First-principles data

Formula & Space group & Case & lab value & Theory & Atomic volume [Å^3/atom] \\
\hline
BiU₂SbTe₂ & P2₁/m & superlattice with 2/2 periodicity & - & r2SCAN & 30 \\
AlScSb₂ & P6₃mc & - & - & SevenNet-0 (machine-learned potential) & 28 \\
Ru₂Mn₂ScLuSi₄ & C222 & - & - & r2SCAN & 16 \\
Al₂BeTe₄ & I4̄ & - & - & r2SCAN & 29 \\
GaAlCu₂Te₄ & Pc & superlattice with 2/2 periodicity & - & PBEsol & 27 \\
GaAlNi₄Si₂Ge₄ & P1 & superlattice with 1/1 periodicity & - & PBEsol & 14 \\
ZrHfSi₂Se₈ & I4̄ & - & - & PBEsol & 22 \\
tetragonal calcium disilicide & - & - & CaSi2 (P-3m1): volume = 22.25 Å³/atom (diffraction) & r2SCAN & 20 \\
TiNi2Si2 & I4/mmm & - & - & r2SCAN & 13 \\
SnPtO & Pca2₁ & - & - & HSE06 & 16 \\
AlNiCoSi₂ & P2/m & superlattice with 1/1 periodicity & - & SevenNet-l3i5 (machine-learned potential) & 13 \\
Ga2VPO8 & P-4 & 1 + 1 superlattice & - & HSE06 & 17 \\